{"compound": "PrCu4Ag", "space_group": "F-43m", "method": "r²SCAN", "shear modulus [GPa]": 35, "Young's modulus (Y) [GPa]": 96}
{"compound": "(0001)-oriented GaCu2Sr surface", "space_group": "R-3m", "method": "RPBE", "remark": "relaxed again to a volume 9% larger than its try's", "Ead of N using RPBE [eV]": -0.37}
{"compound": "Zn2TeSe", "space_group": "I-42d", "system": "(102) surface", "method": "r2SCAN+rVV10", "surface formation energy [J/m^2]": 0.5}
{"compound": "normal spinel magnesium thioindate", "expt.": "volume = 21.80 Å³/atom (diffraction)", "method": "r2SCAN+rVV10", "volume per atom [A^3/atom]": 22}
{"compound": "Bi2DyO4Cl", "space_group": "P4/mmm", "method": "r²SCAN", "D_calc [g/cm^3]": 8.45, "E_hull (compound itself excluded from the hull) [meV atom⁻¹]": -82}
{"compound": "MgSi", "space_group": "P21/m", "method": "r2SCAN, from the Fermi surface", "⟨ωp⟩ [eV]": 3.14}
{"compound": "NaRhTe2", "space_group": "P-3m1", "method": "r2SCAN+rVV10", "net spin moment [Bohr magnetons per atom]": 0.0}
{"compound": "Y3HfP4O16", "space_group": "P1", "method": "r²SCAN", "remark": "the magnetic order is undecided", "net spin moment [Bohr magnetons per atom]": 0.0}